Simulation summary

## ScNb3C2P2 in P3m1, +1% uniaxial strain along [1-100], other dimensions held
r2SCAN results
density of states within about 0.2 eV of the Fermi energy: 0.220 states/eV per atom
total energy per atom referenced to zero strain: 1.481 meV/atom
σ (uniaxial, tension positive): 3.373 GPa

## CuAu-type In0.5Ga0.5P, -2.4% biaxial strain in the (001) plane
PBEsol results
remark: without LO-TO splitting
ω_max(Γ): 351 1/cm
experimental value: unstrained In0.5Ga0.5P (alloy, F-43m): highest zone-centre phonon 372 cm⁻¹ (infrared transmission)

## C4H12F4O2Se2Sn2 in P-1, -1.2% uniaxial strain along [100]
PBEsol+D3(BJ) results
calculated VBM–CBM gap: 3.68 eV

## Lu2ZnSi2 in Immm
PBEsol results
bulk modulus: 98 GPa

## Ge8SiC7 in P3m1, at 1.5 GPa
r2SCAN+rVV10 results
unit cell dimension a: 2.907 Å
lattice constant c: 29.11 Å
density: 5.402 g/cm^3
average nearest-neighbor distance: 1.888 Å
minimum first-shell distance around Si: 1.829 Å
longest center-to-vertex distance in the Si coordination polyhedron: 1.829 Å

## orthorhombic SnSe in Pnma, +4.5% shear strain between [100] and [001]
SG4 results
electron band mass: 0.18 m₀

## Ag3PTe4 in P-43m
PBEsol results
enthalpy of formation: 0.11 eV per atom

## Ca2IrInO6 in C2/m
r2SCAN results
R at 589 nm: 27.07 %
n(589 nm): 2.767
extinction coefficient at 589 nm: 0.993
n(193 nm): 1.944
extinction coefficient at 193 nm: 1.136

## Y2FePt3Si4 in P-4m2
PBEsol+DMFT results
largest screened d-shell local moment in the paramagnetic phase: 0.528 μB
highest instantaneous on-site magnetic moment of the d electrons: 1.811 μB
quasiparticle mass enhancement: 1.273

## Li2O in Pnma
r2SCAN results
optical absorption threshold at 10 per micron: 7.191 eV
R at 589 nm: 6.441 %
n(589 nm): 1.680
extinction coefficient at 589 nm: 0.000
n(193 nm): 2.012
extinction coefficient at 193 nm: 0.000
experimental value: Li2O (cubic, Fm-3m): refractive index 1.644 (at 589 nm, 298 K)

## ordered BiAlTe1.5S1.5 in Pm
r2SCAN+rVV10 results
hole eff. mass (directional harmonic avg.): 0.466 m₀

## Fe3AlGe2 in P6/mmm, spins ferromagnetic
r2SCAN results
remark: doubtful
enthalpy of formation: -0.06 eV per atom

## C6H9N3S2 in P2_1, at 1 GPa
PBEsol+D3(BJ) results
hole eff. mass (directional harmonic avg.): 6.979 m₀

## LuBiO2 in R-3m, -1.5% uniaxial strain along [0001]
PBEsol results
density of states within about 0.2 eV of the Fermi energy: 0.130 states/eV per atom
total energy per atom referenced to zero strain: 3.109 meV/atom
σ (uniaxial, tension positive): -3.668 GPa

## Cd6SnS3Se4 in Cm, +2% biaxial strain in the (001) plane
r2SCAN results
unit cell dimension a: 17.67 Å
b lattice parameter: 4.076 Å
lattice constant c: 9.657 Å
density: 6.236 g/cm^3
average nearest-neighbor distance: 2.784 Å
minimum first-shell distance around Se: 2.783 Å

## C7H4I2Se in P2_1/m
LDA results
remark: doubtful
electron band mass: 1.74 m₀

## PbZnS2 in P3m1
PET-MAD-S 1.6 (machine-learned potential) results
elastic modulus C11: 73.73 GPa
elastic modulus C12: 33.15 GPa
elastic modulus C13: 21.28 GPa
elastic modulus C33: 53.35 GPa
elastic modulus C44: -30.03 GPa

## NbC in P6_3/mmc
TPSS results
calculated VBM–CBM gap: 0.00 eV
experimental value: NbC (phase not stated): band gap 0 eV (a metal, no gap)

## Sr2LuBiO6 in C2/m, -1.6% biaxial strain in the (010) plane
r2SCAN results
remark: doubtful
hole eff. mass (directional harmonic avg.): 1.459 m₀

## InAlTe2 in R-3m
SevenNet-0 (machine-learned potential) results
bulk modulus: 32 GPa

## KCdPS4 in I-4
SevenNet-0 (machine-learned potential) results
lowest zone-center optical phonon frequency (negative if imaginary): -34.17 1/cm

## PtO2 in Pa-3
PET-OMAD-S (machine-learned potential) results
volume per atom: 9.8 A^3/atom

## Co2CuAl in P4/mmm
PBEsol results
volume per atom: 11.1 A^3/atom

## YNb2Al4 in I4/mmm
HSEsol results
lowest zone-center optical phonon frequency (negative if imaginary): 136.7 1/cm

## face-centered cubic Ag
HSE06 results
calculated VBM–CBM gap: 0.00 eV
experimental value: band gap 0 eV (a metal, no gap)

## tetragonal perovskite SrHfO3, +0.75% uniaxial strain along [110]
PBEsol results
volume per atom: 13.5 A^3/atom

## K2LiScBr6 in I4/m, +1.5% biaxial strain in the (001) plane
PBEsol results
calculated VBM–CBM gap: 3.09 eV

## Ba3Mg2Cu2As4 in P-3m1
SCAN results
hole eff. mass (directional harmonic avg.): 0.136 m₀

## Ca2Cu3Zn in R-3m
SevenNet-0 (machine-learned potential) results
remark: without LO-TO splitting
ω_max(Γ): 194 1/cm

## Nb8Sn3AuC4 in Imm2, at 1.5 GPa
LDA results
density of states within about 0.4 eV of the Fermi energy: 0.504 states/eV per atom

## La2NiO4 in Cmce
N12 results
net spin moment: 0.08 μ_B/atom

## Ta4Nb3 in P6/mmm, on the lattice of Ta4V3
r2SCAN results
bulk modulus: 304 GPa